First-principles data

Calculations on Mo3WSe12 [P4] with GFN1-xTB (tight binding) (remark: doubtful: the cell and its end members may not have kept one structure) yield an energy relative to the composition-weighted average of WSe3 and MoSe3 in their P4/ncc forms of -4.261 meV/atom.
With LDA, we obtain for an atomically thin sheet of ScBiSb2Te6 [Pm] (2 layers) (remark: doubtful) an electron affinity (EA) of 5.08 eV.
With SevenNet-0 (machine-learned potential), we obtain for the neutral point defect Pt_Ge in Ti2Pt2SiGe [P-4m2] (24-atom cell, from the pure elements) a defect formation energy of 0.69 eV.
With RPBE, we obtain for a (001)-oriented Ta2NbGe6 surface [C222] (20.2 Å film) (remark: doubtful: it includes the strain energy of another functional's geometry) an E_surf of 1.48 J m⁻².
Calculations on a (100)-oriented yttrium tantalate surface [I-4m2] (8.0 Å film) with PBEsol yield an electron affinity (EA) of 3.08 eV.
Calculations on a (11-20)-oriented Ga2BSbAs2 surface [P3m1] (7.8 Å film) with r2SCAN yield a mean nearest-neighbour distance of 2.269 Å, a vertical distance between the film's topmost and bottommost nuclei of 6.555 Å and a separation of the closest pair of atoms of 2.010 Å.
With revPBE, we obtain for BaBiO2Cl [Cmcm] a calculated minimum direct energy gap of 3.195 eV. When it is measured, the band gap is 3.71 eV (powder, UV-vis diffuse reflectance).
Calculations on the neutral point defect Vac_S (site 2 of 3) in ordered MoS1.5Se0.5 [P-6m2] (36-atom cell, from the pure elements) with rev-vdW-DF2 yield a defect formation energy of 3.28 eV.
Calculations on ordered Sn0.5Si0.5O2 [I4_1/amd] with revPBE+D3(BJ) yield a calculated bandgap energy of 1.80 eV.
With PBEsol, we obtain for the (110) surface of zinc-blende HgSe [F-43m] (13.0 Å film) a calculated bandgap energy of 0.22 eV. In the lab, bulk HgSe (F-43m) shows a band gap of 0.0 eV (zero-gap material).
With AM05, we obtain for the neutral point defect Zn_Zr in C15 ZrZn2 [Fd-3m] (24-atom cell, Zn-rich) (remark: doubtful: it includes the strain energy of another functional's geometry) a defect formation energy of -0.31 eV.
Calculations on Y2Zn17 [R-3m] with r2SCAN yield a calculated bandgap energy of 0.00 eV.
With HSEsol, we obtain for a (010)-oriented Ge5SSe2Te2 surface [Cm] (6.0 Å film) (remark: doubtful: the cell's symmetry or starting geometry may have kept it from a lower structure) a calculated bandgap energy of 0.93 eV.
Calculations on SnSiGe2S8 [C2] with PBE yield a V/N of 25.7 Å^3/atom.
Calculations on YSc3In3N7 [R3m] with rev-vdW-DF2 (remark: doubtful: it includes the strain energy of another functional's geometry) yield a formation enthalpy of -1.09 eV per atom.
Calculations on CdMgAlGa3O8 [R3m] with PBEsol yield a formation enthalpy of -2.18 eV per atom.
Calculations on ordered SnS1.5Te0.5 [R-3m] with PBEsol yield a density of 5.005 g/cm³, a mean nearest-neighbour distance of 2.639 Å, a lattice constant a of 7.724 Å, a cell parameter along the c axis of 17.77 Å and a mean bond length at the Te site for 3-fold coordination of 2.896 Å.
With HSEsol, we obtain for Pb substituting for Cr in NaLiCr2O4 [P-1] (1 in 8) a calculated widest DOS gap near the Fermi level EF of 1.205 eV, a calculated HOMO-LUMO energy gap ΔEHL of 0.949 eV, a cell spin magnetic moment of 2 μ_B and a largest local magnetic moment (spin contribution) of 2.499 μ_B.
Calculations on ScGaO3 [R32] with PBE yield a V/N of 11.1 Å^3/atom.
With PBEsol, we obtain for a (110)-oriented chalcopyrite copper indium diselenide surface [I-42d] (8.2 Å film) an E_surf of 0.41 J m⁻².
Calculations on the point defect In_Ga in GaAlO3 [R3c] (1 in 8) with PBE yield a lattice constant a of 4.972 Å, a cell parameter along the c axis of 13.38 Å, an average distance from the dopant site to its 6 nearest neighbors of 2.163 Å and an atomic volume change ΔΩ/Ω0 of 1.771 %.
With PBE, we obtain for the (100) surface of Sc5InN6 [C2/m] (14.3 Å film) an ionization energy of 3.45 eV.
Calculations on a (10-10)-oriented Be2GaTi3 surface [P-3m1] (14.6 Å film) with PBEsol yield a mean nearest-neighbour distance of 2.460 Å, a vertical distance between the film's topmost and bottommost nuclei of 13.36 Å and a separation of the closest pair of atoms of 2.330 Å.
Calculations on AlGa2Nb3N8 [Pm] with SevenNet-l3i5 (machine-learned potential) yield a formation enthalpy of -0.68 eV per atom.